Task: estimate the HSE06 hybrid DFT result for InAlAsSb (Pmm2).
Answer: computed electronic band gap 0.5 eV

Task: estimate the DFT (PBEsol) result for TiSiC$_2$ (P6$_3$mc) (+1.5% (0001) biaxial strain).
Answer: computed electronic band gap 1.0 eV

Task: estimate the WC result for ScAl$_3$O$_6$ (R3).
Answer: computed electronic band gap 5.0 eV

Task: estimate the DFT (PBEsol) result for TiNbCSi (R3m).
Answer: computed electronic band gap 0.0 eV

Q: What does WC give for In$_2$GaAlO$_6$ (P$\bar{6}$m2) (at a pressure of 2 GPa)?
A: The computed electronic band gap is 2.1 eV.

Q: What does HSE06@PBE give for Sr2SBr2 (Ibam)?
A: The computed electronic band gap is 4.0 eV.

Task: estimate the DFT-LDA result for beta-Ca$_3$Al$_2$N$_4$ (ε_[001] = +2%, uniaxial).
Answer: computed electronic band gap 2.5 eV

Experiment gives Ba2BiNbO6 (double perovskite, R-3) a band gap of 2.8 eV (film, 300 K, UV-vis-NIR absorption).
Q: What does revPBE give for Ba$_2$BiNbO$_6$ (Pmm2)?
A: The computed electronic band gap is 1.3 eV.

In experiments on ZrO2 (P21/c), the band gap is 5.5 eV.
Q: What does HSE06@PBE give for monoclinic ZrO$_2$?
A: The computed electronic band gap is 5.6 eV.

Task: estimate the r2SCAN meta-GGA result for YHg (Pm-3m).
Answer: computed electronic band gap 0.0 eV

Experiment gives Ga0.75Al0.25As (alloy, F-43m) a band gap of 1.81 eV (film, 300 K, direct, reflectivity).
Q: What does HSE06@PBE give for Ga$_3$AlAs$_4$ (Cm) (-1% (001) biaxial strain)?
A: The computed electronic band gap is 1.5 eV.

When Rb2PdC2 (P-3m1) is measured, the optical gap is 2.77 eV (at the absorption edge's inflection point, at an unstated temperature, by diffuse reflectance, on a powder).
Q: What does GW (G0W0@PBE) give for Rb$_2$PdC$_2$ (P$\bar{3}$m1)?
A: The computed electronic band gap is 2.2 eV.

In experiments on unstrained TiS2 (P-3m1), the band gap is 0.2 eV (approximate, degenerate semiconductor).
Q: What does rev-vdW-DF2 give for 1T-TiS2 (P-3m1) (+1% biaxial strain in the (0001) plane)?
A: The computed electronic band gap is 0.0 eV.

When unstrained TiO2 (phase not stated) is measured, the band gap is 3.2 eV (pure).
Q: What does DFT (PBEsol) give for TiO2 (I41/amd) (on the lattice of HfO2)?
A: The computed electronic band gap is 1.9 eV.

Q: What does HSE06@PBE give for SrZrO$_3$ (Imma)?
A: The computed electronic band gap is 5.5 eV.

Task: estimate the DFT (PBE) result for In$_2$GaAlN$_4$ (I$\bar{4}$).
Answer: computed electronic band gap 0.9 eV